Simulation summary

| crystal | space group | system | theory | remark | result | experiment |
|---|---|---|---|---|---|---|
| triclinic ordered ZrBr2.5Cl1.5 | No. 1 | (010) in-plane biaxial strain of -1.2% | GLLB-SC | doubtful | hole effective mass m_h* harmonically averaged over directions 1.640 m0 | - |
| monoclinic ordered Ge0.75Si0.25O2 | No. 12 | - | DFT (PBEsol) | - | lowest zone-centre optic mode frequency (negative when imaginary) 167.8 cm-1; one-third of the trace of the high-frequency dielectric tensor 4.124; zero-frequency electronic refractive index (directional average) 2.031 | - |
| orthorhombic Br2 Ca1 Cs1 I1 | No. 51 | - | AM05 | - | volume 39 Å3/atom | - |
| wurtzite SiGe | P63mc | - | PBE+D2 | doubtful: it includes the strain energy of another functional's geometry | energy difference ΔE with respect to the Pm phase 13.32 meV atom⁻¹ | - |
| Cu3As | I-43d | -2.25% uniaxial strain along [001], other dimensions held | PET-OMAD-S (machine-learned potential) | - | strain energy 3.560 meV atom⁻¹; uniaxial tensile stress (negative in compression) -3.865 GPa | - |
| K2Hg3Ge2S8 | C2 | +1.12% shear strain between [001] and [010] | PBE0@PBE | - | calculated energy gap 3.1 eV | unstrained K2Hg3Ge2S8 (monoclinic, C2): band gap = 2.7 eV |
| Ga2AlN3 | Cm | -1.5% uniaxial strain along [100] | DFT (PBEsol) | - | distance from Ga to its farthest first-shell neighbor 1.957 angstrom; average strain perpendicular to the loading direction 0.382 % | - |
| hexagonal magnesium sulphide (MgS) | No. 186 | (0001) in-plane biaxial strain of -1% | DFT (LDA) | - | CBM effective mass 0.25 m0 | - |
| SrPbBr4 | P4/nmm | - | r²SCAN+rVV10 | - | calculated minimum direct band gap 3.229 eV | - |
| orthorhombic Fe2 Pd1 Pt1 | No. 63 | - | EAM (force field) | - | energy difference ΔE with respect to the Pmmm ordered configuration 0.831 meV atom⁻¹ | - |
| trigonal C1 Ge2 Si2 Sn1 | No. 156 | -2% uniaxial deformation along [0001] | DFT (r2SCAN) | - | strain energy 5.177 meV atom⁻¹; uniaxial tensile stress (negative in compression) -4.197 GPa | - |
| monoclinic Hf1 S2 Se2 Sn1 | No. 5 | - | DFT (PBEsol) | without LO-TO splitting | highest-frequency Γ mode without LO–TO splitting 357 cm-1 | - |
| tetragonal ordered Ba0.5Sr0.5HfO3 | No. 123 | ordered P4/mmm structure with 33% unlike-atom pairs | HSE06@PBE | - | calculated energy gap 5.4 eV | - |
| orthorhombic Al1 B1 Sb2 | No. 38 | - | PBE+D3(BJ) | - | D_calc 5.386 g/cc; mean NN distance 2.392 angstrom; a-axis lattice constant 5.502 angstrom; b 3.619 angstrom; c lattice constant 26.14 angstrom; mean first-shell distance at the Sb site 2.348 angstrom | - |
| Sr2CaZr2O7 | I4mm | - | rigid-ion Morse (force field) | without LO-TO splitting | highest-frequency Γ mode without LO–TO splitting 908 cm-1 | - |
| orthorhombic Hf2 O9 Pb3 Zr1 | No. 65 | - | DFT (r2SCAN) | doubtful | CBM effective mass 0.29 m0 | - |
| orthorhombic Cu1 Ga1 S1 Te1 | No. 24 | (010) in-plane biaxial strain of -0.8% | DFT (PBE) | - | distance from Te to its farthest first-shell neighbor 2.618 angstrom; (010) out-of-plane strain 0.915 % | - |
| chalcopyrite beryllium silicon nitride | No. 122 | -1.2% uniaxial deformation along [001] | DFT (PBE) | - | volume 8 Å3/atom | unstrained BeSiN2 (Pna21): volume = 8.36 Å³/atom (diffraction) |
| NaI | Fm-3m | +2.4% biaxial strain in the (110) plane | DFT (LDA) | - | volume 31 Å3/atom | unstrained NaI (Fm-3m): volume = 33.90 Å³/atom (diffraction) |
| BaSrZr2O6 | Fmm2 | - | PW91 | doubtful: it includes the strain energy of another functional's geometry | energy difference ΔE with respect to the Pmm2 ordered configuration -8.838 meV atom⁻¹ | - |
| Li2SnCl6 | Fm-3m | - | DFT (PBEsol) | - | CBM effective mass 0.39 m0 | - |
| monoclinic ordered Sn0.375Si0.125Ge0.5 | No. 8 | -2.25% uniaxial deformation along [010] | DFT (PBEsol) | - | distance from Ge to its farthest first-shell neighbor 2.650 angstrom; average strain perpendicular to the loading direction 0.638 % | - |
| monoclinic ordered In0.875Al0.125N | No. 8 | - | DFT (PBEsol) | doubtful: the gap is so narrow that the bands may be crossed or inverted | calculated energy gap 0.1 eV | - |
| orthorhombic C1 Mo2 N3 Ti2 | No. 44 | - | MACE-MPA-0 (machine-learned potential) | - | volume 10 Å3/atom | - |
| cubic rubidium fluoride (RbF) | No. 225 | +1% uniaxial deformation along [110] | DFT (LDA) | - | ε(0) 6 | unstrained RbF (NaCl type, Fm-3m): static permittivity = 6.48 |
| MgGeO3 | C2/m | -1% biaxial strain in the (001) plane | DFT (PBEsol) | - | a-axis lattice constant 12.50 angstrom; b 3.007 angstrom; c lattice constant 5.822 angstrom; D_calc 4.495 g/cc; mean NN distance 1.802 angstrom; distance from magnesium to the closest atom in its first coordination shell 2.009 angstrom | unstrained MgGeO3 (ilmenite, R-3): density = 4.97 g/cm³ |
| InAlPSb | Pmm2 | - | DFT (r2SCAN) | without LO-TO splitting | highest-frequency Γ mode without LO–TO splitting 364 cm-1 | - |
| monoclinic ordered SnS0.25Se0.25Te0.5 | No. 6 | - | r²SCAN+rVV10 | - | calculated minimum direct band gap 0.853 eV | - |
| RuCu2Al | P4/mmm | - | DFT (PBE) | - | a-axis lattice constant 3.059 angstrom; c lattice constant 5.568 angstrom; D_calc 8.132 g/cc; mean NN distance 2.559 angstrom | - |
| trigonal Ga2 Ge2 Te5 | No. 164 | (0001) in-plane biaxial strain of +2% | DFT (LDA) | doubtful | DOS within ~0.2 eV of E_F 0.389 states/eV per atom; strain energy 5.317 meV atom⁻¹ | - |
| orthorhombic Ru1 Se1 Te1 | No. 31 | - | WC | - | volume 20 Å3/atom | - |
| monoclinic K2 Se5 Sn2 | No. 15 | - | PET-MAD-S 1.6 (machine-learned potential) | - | volume 31 Å3/atom | - |